Calculated properties

Calculations on 1T-PtS2 (space group P-3m1) with rev-vdW-DF2 yield an elastic stiffness constant C33 of 27.70 GPa, an elastic stiffness constant C44 of 36.34 GPa and a ν_VRH of 0.197.
Measurements on ZnO (P63mc) find a C33 of 210.9 GPa (single crystal, 300 K), a C44 of 42 GPa (wurtzite), a Poisson's ratio of 0.358 (hexagonal, 293 K, polycrystal average from single-crystal data), a longitudinal speed of sound of 6.4 km/s (zincite), a transverse speed of sound of 2.945 km/s (300 K) and a Debye temperature of 416 K (wurtzite, extrapolated to 0 K). With PBE, we obtain for wurtzite zinc oxide (space group P6_3mc, No. 186) an elastic stiffness constant C33 of 196.6 GPa, an elastic stiffness constant C44 of 36.94 GPa, a ν_VRH of 0.356, a longitudinal sound velocity vl (polycrystalline) of 5.814 km/s, a transverse wave speed cT in a polycrystalline solid of 2.748 km/s and a Debye temperature from elastic constants of 397.6 K.
Calculations on Si5Sn (space group I-4m2, No. 119) with PBEsol yield an elastic stiffness constant C33 of 131.9 GPa and an elastic stiffness constant C44 of 60.58 GPa.
As measured, GaN (P63mc) has a C33 of 398 GPa (single crystal, 300 K), a C44 of 101 GPa (wurtzite), a Poisson's ratio of 0.183 (298 K), a Vickers hardness of 15.1 GPa, a longitudinal speed of sound of 7.8 km/s (from the single-crystal elastic constants) and a transverse speed of sound of 4.444 km/s (single crystal, average of measured single-crystal elastic constants). With PBEsol, we obtain for wurtzite GaN (space group P63mc) an elastic stiffness constant C33 of 381.5 GPa, an elastic stiffness constant C44 of 91.48 GPa, a ν_VRH of 0.261, an empirical-model Hv of 16.18 GPa, a longitudinal sound velocity vl (polycrystalline) of 7.365 km/s and a transverse wave speed cT in a polycrystalline solid of 4.187 km/s.